zircon-type calcium chromate(VI), at 2.5 GPa
functional: DFT (PBEsol)
bulk modulus K: 92 GPa
measured: CaCrO4 (I41/amd) at ambient pressure: bulk modulus 103.7 GPa (powder, energy-dispersive X-ray diffraction in a diamond anvil cell)

LaIr₂SiAs (I4mm, tetragonal)
functional: PET-OMAD-S (machine-learned potential)
bulk modulus K: 149 GPa

CaHfN₂ (P4/nmm, tetragonal)
functional: PET-OMat-S (machine-learned potential)
bulk modulus K: 116 GPa

Ag₅AuCu₂ (I4/mmm, tetragonal)
functional: EAM (force field)
bulk modulus K: 122 GPa

La₂AgCu (P4/mmm, tetragonal)
functional: PET-OMat-S (machine-learned potential)
bulk modulus K: 50 GPa

LiScNiSn (F-43m, cubic)
functional: MACE-MPA-0+D3(BJ) (machine-learned potential)
bulk modulus K: 109 GPa

Bi₃O₄I (P4/mmm, tetragonal)
functional: DFT (LDA)
bulk modulus K: 74 GPa

CsZnAs (P6₃/mmc, hexagonal)
functional: DFT (PBEsol)
bulk modulus K: 34 GPa

Ag₇Pt (Fm-3m, cubic)
functional: PET-OMAD-S (machine-learned potential)
bulk modulus K: 133 GPa

CrAs2 (P63/mmc)
functional: DFT (PBEsol)
bulk modulus K: 110 GPa

LaGeNO₂ (Imma, orthorhombic)
functional: DFT (PBEsol)
bulk modulus K: 188 GPa

Nb₂W₃Al (R-3m, rhombohedral)
functional: DFT (PBEsol)
bulk modulus K: 231 GPa

Ag3As11 (Cm)
functional: DFT (PBEsol)
bulk modulus K: 46 GPa

SrLi2Al3 (P6/mmm)
functional: hybrid DFT (HSE06)
bulk modulus K: 43 GPa

Ti4Ru (R-3m)
functional: DFT (PBEsol)
bulk modulus K: 151 GPa

Ca₂Rh₃Zn (R-3m, rhombohedral)
functional: DFT (PBEsol)
bulk modulus K: 118 GPa

Ni₂CuIn (P4/mmm, tetragonal)
functional: DFT (PBEsol)
bulk modulus K: 166 GPa

CaSrSb₂As₂ (Pm, monoclinic)
functional: MACE-MPA-0 (machine-learned potential)
bulk modulus K: 36 GPa

PtAu₂Zn (P4mm, tetragonal)
functional: DFT (PBEsol)
bulk modulus K: 182 GPa

BaCaOS (P6₃mc, hexagonal)
functional: SevenNet-l3i5 (machine-learned potential)
bulk modulus K: 46 GPa

ordered Ti₀.₅Zr₀.₅Cu (P4mm, tetragonal)
functional: DFT (PBEsol)
bulk modulus K: 136 GPa

Ga₅N₂P₃ (R3m, rhombohedral)
functional: PET-MAD-S 1.6+D3(BJ) (machine-learned potential)
bulk modulus K: 113 GPa

PbCdSn2Te3Se (Pmmm)
functional: PET-MAD-S 1.6 (machine-learned potential)
bulk modulus K: 43 GPa

ordered GaP₀.₈Sb₀.₂ (I-4, tetragonal)
functional: PET-OMat-S (machine-learned potential)
bulk modulus K: 66 GPa

Zn₆S₃Se₂Te (R3m, rhombohedral)
functional: PET-OMat-S (machine-learned potential)
bulk modulus K: 58 GPa

CaMgSe₂ (P4/mmm, tetragonal)
functional: DFT (PBEsol)
bulk modulus K: 57 GPa

SrNi₂Al₃ (P6/mmm, hexagonal)
functional: hybrid DFT (HSE06)
bulk modulus K: 91 GPa

Ag₂CdSiSe₃Te (Cm, monoclinic)
functional: SOGGA
bulk modulus K: 50 GPa

Zr₃BC₃ (P4/mmm, tetragonal)
functional: HISS
bulk modulus K: 223 GPa

Ta₃Nb₂Ag (P4/mmm, tetragonal)
functional: SevenNet-l3i5 (machine-learned potential)
remark: doubtful: it relaxed to a cell whose proportions differ from the given one's by over 8%
bulk modulus K: 184 GPa

CaCdPH (P6₃mc, hexagonal)
functional: SevenNet-0 (machine-learned potential)
bulk modulus K: 51 GPa

Mg₃CaO₄ (Pmmm, orthorhombic)
functional: DFT (r2SCAN)
bulk modulus K: 151 GPa